DFT results

DFT (PBE) gives rutile CoF2 (remark: not the ground state) a maximum site-projected spin moment of 2.707 μ_B. Measurements on it find an ordered moment of 2.57 μB (rutile, powder, for Co, neutron diffraction).

r2SCAN meta-GGA gives Na3CoB3O7 [P-1] a maximum site-projected spin moment of 2.670 μ_B.

DFT (PBE) predicts that CdMnTe2 [Pmmm, #47] has a maximum site-projected spin moment of 4.211 μ_B.

DFT (PBE) gives Mn5Ga3Pb2 [Cmcm] a maximum site-projected spin moment of 2.960 μ_B.

PBE+U predicts that NaSrCoF6 [P1, #1] has a maximum site-projected spin moment of 3.280 μ_B.

DFT-LDA predicts that Bi2FeAlO6 [R3] (+1.5% biaxial strain in the (0001) plane) has a maximum site-projected spin moment of 4.084 μ_B.

DFT (PBE) predicts that Tl2AuNiSn2 [Pna21, #33] has a maximum site-projected spin moment of 0.000 μ_B.

DFT (PBE) predicts that Ba3Ni4Pb4 [I-43m, #217] has a maximum site-projected spin moment of 0.330 μ_B.

PBE+D3(BJ) predicts that GdOBr [P4/nmm, #129] (-2% (001) biaxial strain) has a maximum site-projected spin moment of 6.769 μ_B, an energy difference ΔE with respect to the unstrained lattice of 6.785 meV atom⁻¹ and an average in-plane stress (σ_xx + σ_yy)/2 (tensile > 0) of -2.813 GPa.

DFT (PBE) gives Li2MnV3O8 [R3m, #160] ([0001] axis strained uniaxially by -0.5%) a maximum site-projected spin moment of 4.128 μ_B, an energy difference ΔE with respect to the unstrained lattice of 0.175 meV atom⁻¹ and an axial stress under uniaxial loading (tensile positive) of -0.790 GPa.

PBE+U predicts that AgCoMnF6 [P321, #150] has a maximum site-projected spin moment of 4.080 μ_B.

r2SCAN meta-GGA gives CrPS4 [C2/m, #12] (-2.25% (001) biaxial strain) a maximum site-projected spin moment of 2.735 μ_B. In the lab, unstrained CrPS4 (C2/m) shows an ordered moment of 2.8 μB (for Cr, 3 K, neutron powder diffraction).